Simulation summary

[rev-vdW-DF2] Eu2ZnSe3 [I4/mmm, tetragonal]: total magnetic moment per atom = 2.25 μB/atom
[DFT (LDA)] MnNi2Cu [Cmmm, orthorhombic], uniaxial strain ∥ [100]: +0.5%: total magnetic moment per atom = 0.00 μB/atom
[DFT-PBE] CaFe2S4 [I41/amd, tetragonal]: total magnetic moment per atom = 0.00 μB/atom
[LAK] Fe3Co [Pm-3m, cubic], at the lattice parameters of Fe3Pt: total magnetic moment per atom = 2.71 μB/atom; vs measured: unstrained Fe0.75Co0.25 (alloy, Im-3m): saturation moment per atom = 2.45 μB (magnetization)
[DFT-r2SCAN] Na2ZnCoF7 [Ima2, orthorhombic]: total magnetic moment per atom = 0.00 μB/atom
[DFT (LDA)] Fe4Co3Ni [P4/mmm, tetragonal]: total magnetic moment per atom = 2.06 μB/atom
[DFT-r2SCAN] AgCrS2 [R3m, rhombohedral], uniaxial strain ∥ [0001]: +1%: total magnetic moment per atom = 0.75 μB/atom
[DFT-PBE] CrTiHfN3 [I4mm, tetragonal], applied [110]–[001] shear of +2.25%: total magnetic moment per atom = 0.38 μB/atom
[DFT-PBEsol] AgCo2Sn [Pmm2, orthorhombic]: total magnetic moment per atom = 0.56 μB/atom
[DFT-PBEsol] IrCo2 [P-3m1, trigonal], uniaxial strain ∥ [0001]: +1.2% (remark: not the ground state): total magnetic moment per atom = 1.13 μB/atom
[revPBE] FeAuNi2 [Pmma, orthorhombic]: total magnetic moment per atom = 1.12 μB/atom
[HSE03] CoC2N2S2, isolated sheet, ΔL/L0 = +6% along the in-plane direction orthogonal to a shortest lattice vector, other dimensions clamped: total magnetic moment per atom = 0.14 μB/atom
[DFT-PBE] TiTaO4 [Cmmm, orthorhombic]: total magnetic moment per atom = 0.12 μB/atom
[revPBE] La2TiFeO6 [P4/mmm, tetragonal]: total magnetic moment per atom = 0.33 μB/atom
[LAK] La2RuAlO6 [P4/mmm, tetragonal] (remark: doubtful): total magnetic moment per atom = 0.10 μB/atom
[DFT-PBEsol] SrNiO2 [Cmcm], spins alternating (001) planes: total magnetic moment per atom = 0.00 μB/atom